Simulation summary

Crystal & Space group & Method & Remark & Result & measured \\
\hline
Cu$_2$MgS$_4$Si & I-42m, #121 & r2SCAN & - & incompressibility 81 GPa & - \\
Pr4Te3Se & R-3m & r2SCAN & - & G 26 GPa; elastic modulus 69 GPa & - \\
trigonal hafnium molybdate & P-31c, #163 & HSE06 & - & calculated band gap 4.71 eV & - \\
AgCd$_2$InS$_4$ & I-42m, #121 & r²SCAN+rVV10 & - & G 15 GPa; elastic modulus 41 GPa & - \\
BaO$_3$Zn$_2$ & Immm, #71 & HSE06 & - & calculated band gap 3.13 eV & - \\
AgCs$_2$NbS$_4$ & Fddd, #70 & an optimally tuned hybrid (PBE-based) & - & tuned amount of Fock exchange in the short range 26.5 %; Wannier spread Ω of the orbital used for tuning 2.51 Å² & - \\
Al$_2$Cu$_3$Ti & P-3m1, #164 & r2SCAN & - & signed spin polarisation of the current (majority +, minority −) 0.00 %; smallest principal value of the plasma frequency tensor 4.29 eV; maximum plasma frequency over all directions 6.17 eV; ρ$_{0λ}$ 10.1 10⁻¹⁶ Ω m²; ρ$_{0λ}$ along the optimal transport axis 7.2 10⁻¹⁶ Ω m²; highest ρλ among the transport axes 12.8 10⁻¹⁶ Ω m² & - \\
spinel ZnGa2O4 & Fd-3m & r2SCAN & - & electronic contribution to the dielectric constant from r2SCAN 3.85 & electronic permittivity = 3.78 (single crystal, infrared ellipsometry) \\
H$_2$Sr$_2$Te & I4/mmm, #139 & HSE06 & - & average volume per atom 22.6 Å³/atom & - \\
indium monotelluride-I (110) & - & RPBE & relaxed again to a volume 9% larger than its try's & DFT (RPBE) adsorption energy for S* 0.50 eV & - \\
BGe$_3$Zr$_5$ (21-30) & P6$_3$/mcm, #193 & r2SCAN & - & surface formation energy 1.84 J/m² & - \\
BiNbTi$_2$ & P4/mmm, #123 & r2SCAN & - & elongation of the Wulff polyhedron 1; flatness of the crystal's equilibrium form 1.224; Wulff area ratio A$_{hkl}$/A$_{total}$ for the dominant form 48 %; area-averaged γ of the equilibrium crystal shape (ECS) 1.24 J/m²; ΔE$_f$ (5 nm particle) 0.033 eV per atom; equilibrium crystal shape (ECS) sphericity Ψ 0.88 & - \\